Calculated properties

[DFT-r2SCAN] Au4 Pt1 Y5(110) surface in P4/mmm, 7.5 Å film: electronic density of states near the Fermi level (within about 0.2 eV) = 0.795 states/eV per atom
[DFT-PBEsol] D019 Ti₃Sn(10-10) surface in P6₃/mmc, 15.2 Å film: work function φ = 4.31 eV
[r2SCAN+rVV10] Al5 As1 P2 Sb2 in Imm2 (remark: doubtful: it includes the strain energy of another functional's geometry): E_form = -0.45 eV atom⁻¹
[r2SCAN+rVV10] Al3 Ni2 Rh1 in P4/mmm: electronic density of states near the Fermi level (within about 0.2 eV) = 0.361 states/eV per atom
[DFT-r2SCAN] As3 La8 P1 Se4 in R-3m, Br on the Se site (site 1 of 2), 1 in 8: unit-cell parameter a = 8.669 angstrom, unit-cell edge length c = 21.40 angstrom, mean dopant-site bond length (CN = 6) = 3.243 angstrom, change in average atomic volume = 0.291 %
[DFT-HSE06] Bi2 Ca1 O4 in C2/m: computed direct band gap = 3.197 eV
[HSEsol+SOC] Au4 La1 Y1, (101) film, about 10 Å thick: work function φ = 4.39 eV
[DFT-r2SCAN] tau-MnAl in P4/mmm: cell volume per atom = 13.5 Å³/atom
[TPSS] Br6 Ca1 In2 Pb1 in R3: cell volume per atom = 37.8 Å³/atom
[DFT-r2SCAN] As4 Be1 Cd1 Sn2(100) surface in I-4, 11.6 Å film: ionization energy = 4.91 eV
[DFT (LDA)] B2 Ir1 Ni3, (100) film, about 11 Å thick ({111} on the underlying cubic axes), with Pd for the outermost Ir: electronic density of states near the Fermi level (within about 0.2 eV) = 0.419 states/eV per atom
[PET-OMAD-S (machine-learned potential)] Ag1 Sr4 in R-3m, Pd on the Ag site, 1 in 7: substitution energy = -1.03 eV
[DFT-r2SCAN] In2 O7 Si2 in C2/m, Ga on the In site, 1 in 8: substitution energy = 0.01 eV
[DFT-HSE06] Ag2 Cu7(11-20) surface in P-31m, 9.1 Å film: computed E_gap = 0.00 eV
[DFT-r2SCAN] Al1 Mo1, (100) film, about 8 Å thick, with Si for the outermost Al: work function φ = 4.13 eV
[HISS] PbSnO3 in R-3c, (11-20) surface, 5.8 Å film: computed E_gap = 5.19 eV [observed: bulk PbSnO3 (Fd-3m): band gap = 2.8 eV (powder, UV-vis diffuse reflectance)]
[r2SCAN+SOC] Pd1 Sr4 Zn3 in Pmm2, neutral Zn vacancy defect (site 1 of 3), 32-atom cell: electronic density of states near the Fermi level (within about 0.4 eV) = 0.667 states/eV per atom
[MACE-MPA-0 (machine-learned potential)] Ba2 Ga3 In1 O8 in R-3m: cell volume per atom = 14.8 Å³/atom
[DFT-r2SCAN] Be3HgMg2Te6 in Cm: hole effective mass (harmonic mean over directions) = 0.452 m₀
[HSE06+D3] H2HgNBr in Pmma: bulk modulus B = 30 GPa
[vdW-DF-C09] F6 Pb1 Zr1(110) surface in Cmme, 6.2 Å film: computed E_gap = 5.20 eV
[r2SCAN+D3(BJ)+SOC] Cs2ZnSnTe2Se2 in C2: hole effective mass (harmonic mean over directions) = 0.542 m₀, Cs₂ZnSnTe₄–Cs₂ZnSnSe₄ mixing energy (I-42m endmembers as reference) = 15.83 meV/atom
[DFT-r2SCAN] RbMgBO3 in P213, neutral O vacancy, 24-atom cell: median of the optical transition energies = 11.62 eV
[PET-MAD-S 1.6 (machine-learned potential)] B2 Ta1 in I4₁/amd: E_form = -0.69 eV atom⁻¹ [observed: B2 Ta1 (hexagonal, P6/mmm): formation enthalpy = -209.2 kJ/mol (298 K)]